Calculated properties

At the PBEsol level, trigonal Fr2HfF6 [P-3m1] (remark: without LO-TO splitting) shows an ω_max(Γ) of 569 cm-1.
At the r2SCAN level, hexagonal BaO [P6_3/mmc] (at 4 GPa) (remark: without LO-TO splitting) shows an ω_max(Γ) of 282 cm-1. When BaO (Fm-3m) at ambient pressure is measured, the highest zone-centre phonon is 146 cm⁻¹ (infrared TO mode).
At the PBEsol level, tetragonal Sc3Pd2Zn [P4/mmm] (remark: without LO-TO splitting) shows an ω_max(Γ) of 257 cm-1.
At the HSE06 level, triclinic RbSeO4 [P-1] (remark: without LO-TO splitting) shows an ω_max(Γ) of 986 cm-1.